Calculated properties

Crystal & Symmetry & System & Method & Remark & Result & experimental value \\
\hline
Al2NP & P-3m1 & - & PW91 & - & density of states within about 0.2 eV of the Fermi energy 0.300 states/eV per atom; mean magnitude of the group velocity on the Fermi surface 9.710 10⁵ m/s & - \\
dicobalt titanate & Imma, no. 74 & - & DFT-r2SCAN & - & net magnetic moment μ 0.00 Bohr magnetons per atom & - \\
Ni3FeS8 & R-3, no. 148 & - & PET-OMat-S (machine-learned potential) & - & elastic modulus C44 63.72 GPa; Poisson's ratio (Hill) 0.253; longitudinal wave speed cL in a polycrystal 6.473 km s⁻¹; transverse sound velocity vt of the polycrystalline aggregate 3.721 km s⁻¹; θD^el 506.5 K & - \\
tetragonal barium titanium oxide & P4mm, no. 99 & +2.4% equibiaxial strain in (100), other strain components zero & PW91 & - & calculated electronic band gap 1.75 eV & BaTiO3 (P4mm): band gap 3.1 eV (undoped, approximate) \\
WMoS3Se & P3m1 & +1.6% biaxial strain in the (0001) plane & PBEsol0 & - & calculated electronic band gap 1.48 eV & - \\
ZnCd2S2Se & P3m1, no. 156 & - & HSE06@PBE & - & calculated electronic band gap 1.58 eV & - \\
thallium lead triiodide & Pm-3m, no. 221 & under 6 GPa & rVV10 & - & conduction-band effective mass 0.62 m0 & - \\
wurtzite zinc(II) sulfide & - & - & PET-MAD-S 1.6 (machine-learned potential) & - & lowest optical-branch frequency at the BZ center (negative for an imaginary mode) 69.07 cm^-1 & - \\
anatase titania & - & - & DFT-PBE & - & ε(0) 59.4 & static permittivity 31 (anatase, average over directions) \\
NbTa2TiC4 & P2/m, no. 10 & - & r²SCAN+rVV10 & doubtful: it includes the strain energy of another functional's geometry & E_f -0.85 eV per atom & - \\
ZnPbSSe & P3m1, no. 156 & - & DFT-PBEsol & - & lowest optical-branch frequency at the BZ center (negative for an imaginary mode) -26.88 cm^-1 & - \\
caesium arsenide & Fm-3m, no. 225 & under 2 GPa & SevenNet-l3i5 (machine-learned potential) & - & isotropic shear modulus μ (Hill approximation) 6.85 GPa; Hill-averaged Young's modulus 18.72 GPa; elastic modulus C11 26.96 GPa; elastic modulus C12 21.67 GPa; elastic modulus C44 12.67 GPa; Poisson's ratio (Hill) 0.367 & - \\
ScTiO3 & R3c, no. 161 & - & SevenNet-l3i5 (machine-learned potential) & - & bulk elastic modulus 185 GPa & - \\
cubic perovskite MoBaO3 & - & - & DFT-PBE & - & cell volume per atom 13.4 A^3/atom & - \\
MgCdSn2O6 & R3 & - & DFT-PBEsol & - & calculated electronic band gap 1.51 eV & - \\
ZnCd2CaO4 & Cm, no. 8 & - & MACE-MPA-0 (machine-learned potential) & - & cell volume per atom 15.9 A^3/atom & - \\
Zr2SrBaO6 & I-42m, no. 121 & - & PBE+U & - & conduction-band effective mass 0.70 m0 & - \\
SnZnPb4Te6 & P-3m1, no. 164 & - & MACE-MPA-0 (machine-learned potential) & - & lowest optical-branch frequency at the BZ center (negative for an imaginary mode) -29.79 cm^-1 & - \\
CaHoPd2 & Fm-3m & +3% biaxial strain in the (001) plane & DFT-PBE & not the ground state; doubtful: it includes the strain energy of another functional's geometry & E_strained − E_unstrained -2.850 meV per atom & - \\
PdRuSi4 & R-3m, no. 166 & - & DFT-PBE & - & cell volume per atom 15.7 A^3/atom & - \\
CdGeAs4P2 & P-6m2, no. 187 & under 12 GPa & PBE+D3(BJ) & - & cell volume per atom 16.7 A^3/atom & - \\
lead zirconium oxide & Amm2, no. 38 & under biaxial strain of -2% in the (001) plane & DFT-PBE & - & conduction-band effective mass 0.36 m0 & - \\
MoWS4 & - & 2D sheet, uniaxial ΔL/L0 = -0.75% along the in-plane direction orthogonal to a shortest lattice vector & DFT-PBE & - & electron affinity χ 4.10 eV & - \\
V & Im-3m & - & DFT-PBE & - & elastic modulus C44 23.97 GPa & C44 43.76 GPa (bcc, single crystal, 300 K) \\
Al2Ga2B3As7 & I-4m2, no. 119 & under 5 GPa & DFT-PBEsol & - & hole conductivity effective mass (directional harmonic mean) 0.202 m0 & - \\
NbVC2 & P-6m2, no. 187 & - & MACE-MPA-0 (machine-learned potential) & - & isotropic shear modulus μ (Hill approximation) 112.0 GPa; Hill-averaged Young's modulus 300.5 GPa; elastic modulus C11 455.5 GPa; elastic modulus C12 209.2 GPa; elastic modulus C13 241.6 GPa; elastic modulus C33 577.0 GPa & - \\
AlGa2As2Sb & Cm, no. 8 & - & DFT-r2SCAN & - & conduction-band effective mass 0.06 m0 & - \\
BiSb3Pb4O14 & R-3m, no. 166 & - & MACE-MPA-0+D3(BJ) (machine-learned potential) & - & E_f -1.19 eV per atom & - \\
B2 AuMn & Pm-3m, no. 221 & under biaxial strain of +1.5% in the (111) plane & DFT-PBE & - & lattice parameter along the a axis 3.229 Å; ρ_calc 12.43 g cm⁻³; mean nearest-neighbour (NN) spacing 2.753 Å; d_min(Mn–first shell) 2.753 Å; largest Mn–ligand distance in the first coordination shell 2.810 Å; strain perpendicular to the (111) plane -0.804 % & unstrained AuMn (β, CsCl type, Pm-3m): a = 3.255 Å \\
wurtzite BAs & P63mc & - & r²SCAN+rVV10 & - & calculated lowest direct band-gap energy E_dir 2.441 eV & BAs (zinc blende, F-43m): smallest direct gap 4.12 eV (300 K, spectroscopic ellipsometry) \\
NbTiAs2Cl2 & P2/m, no. 10 & - & DFT (LDA) & - & calculated electronic band gap 0.00 eV & - \\
ZrHfSc4Ba2O12 & Pm, no. 6 & under 8 GPa & optB88-vdW & - & calculated lowest direct band-gap energy E_dir 3.606 eV & - \\